{"formula": "Al2AsP", "sg": "Pmm2, #25", "xc": "PET-OMAD-S (machine-learned potential)", "volume [Å³/atom]": 21.6}
{"formula": "AgNaSe4SnZn", "sg": "C2, #5", "case": "under 2 GPa", "xc": "GGA-PBE", "volume [Å³/atom]": 24.8}
{"formula": "S4SiSn", "sg": "C2, #5", "xc": "SevenNet-l3i5 (machine-learned potential)", "volume [Å³/atom]": 29.1}
{"formula": "MoTaW2", "sg": "C2/c, #15", "xc": "PET-OMat-S (machine-learned potential)", "volume [Å³/atom]": 16.5}
{"formula": "BiO4Ta", "sg": "Cmmm, #65", "experiment": "BiO4Ta (Pnna): volume 13.72 Å³/atom (diffraction)", "xc": "r2SCAN meta-GGA", "volume [Å³/atom]": 14.2}
{"formula": "GaP", "sg": "R-3m, #166", "experiment": "GaP (F-43m): volume 20.24 Å³/atom (diffraction)", "xc": "GGA-PBE", "volume [Å³/atom]": 21.4}
{"formula": "AgAuCa2P2", "sg": "P-6m2, #187", "xc": "DFT-LDA", "volume [Å³/atom]": 19.5}
{"formula": "TiMoNb3Ru5", "sg": "Pm", "xc": "r2SCAN meta-GGA", "volume [Å³/atom]": 15.3}
{"formula": "AlBiO3", "sg": "P6_3/mmc, #194", "xc": "r2SCAN meta-GGA", "volume [Å³/atom]": 12.8}
{"formula": "Ni6GeSi5", "sg": "Pmm2", "xc": "GGA-PBEsol", "volume [Å³/atom]": 11.6}
{"formula": "Se2SnZn", "sg": "P3m1, #156", "xc": "GGA-PBEsol", "volume [Å³/atom]": 28.6}
{"formula": "cubic perovskite BaO3Ru", "sg": "Pm-3m, #221", "experiment": "BaO3Ru (R-3m): volume 13.78 Å³/atom (diffraction)", "xc": "MACE-MPA-0 (machine-learned potential)", "volume [Å³/atom]": 13.4}